Simulation summary

Crystal  Space group  System  observed  Theory  Remark  Result
NiO  Fm-3m  -1.6% biaxial strain in the (110) plane  unstrained NiO (Fm-3m): volume = 9.12 Å³/atom (diffraction)  MACE-MPA-0 (machine-learned potential)  not the ground state  atomic volume 9.4 Å³ per atom
orthorhombic Ni3Zn3Sn2  Pmm2  [001] axis strained uniaxially by +2%  -  MACE-MPA-0 (machine-learned potential)  -  strain-induced change in total energy 0.794 meV/atom; uniaxial normal stress (compression negative) 0.768 GPa
trigonal ordered Mg0.25Zn0.75Se0.5Te0.5  P3m1  +2.4% (0001) biaxial strain  -  HSE06  -  computed bandgap energy 1.68 eV
orthorhombic HfZr2Ni3Al3  Amm2  -  -  GGA-PBEsol  -  atomic volume 15.5 Å³ per atom
Hf2SnSiO8  I-4m2  -  -  LDA  -  compression modulus 227 GPa
orthorhombic AgAuS  Fddd  +2.4% (001) biaxial strain  -  GGA-PBEsol  -  first-shell S bond distance (max.) 2.309 Å; perpendicular strain ε⊥ along the (001) normal -3.821 %
monoclinic ordered ZrSe0.75S1.25  Cm  -  -  PBEsol+D3(BJ)-ATM  -  atomic volume 21.6 Å³ per atom
corderoite (Hg3S2Cl2)  -  -  optical gap = 3.2 eV  PBE+D3(BJ)  -  computed smallest direct gap 2.059 eV